| formula | symmetry | system | theory | computed bandgap [eV] | expt. |
|---|---|---|---|---|---|
| Ge1 Se2 | I-42d | - | HSE06 | 2.59 | Ge1 Se2 (P21/c): band gap 2.74 eV (at an unstated temperature) |
| AgAuAlGaSe4 | I-4 | - | r²SCAN+rVV10 | 0.69 | - |
| Al1 In1 Mn2 | P4/mmm | at the lattice parameters of Mn2InGa | HSE06 | 0.00 | - |
| Nb1 Ru1 Ta1 V1 | P4mm | - | optB88-vdW | 0.00 | - |
| Ru1 Sn2 | I4/mcm | -1.6% (100) biaxial strain | HSE06 | 0.00 | - |
| Cd3 Mg1 Se3 Te3 Zn2 | Cm | - | HSE12 | 1.44 | - |
| Mg1 O6 Si1 Y2 | R-3 | - | PBE0 | 7.75 | - |
| Ca2 S3 Sn1 | Immm | - | B3LYP | 2.49 | - |
| RuAl3 | Cmcm | on the lattice of NiAl3 | HSE06 | 0.00 | - |
| BaPd2Si | R-3m | - | r²SCAN+rVV10 | 0.00 | - |
| Au1 Ni1 Y1 Zn1 | R3m | ε_biax = +2.25% in the (0001) plane, all other strains zero | HSE06 | 0.00 | - |
| Cs1 Rb1 Te1 | P4/nmm | +1.5% (001) biaxial strain | HSE06 | 2.56 | - |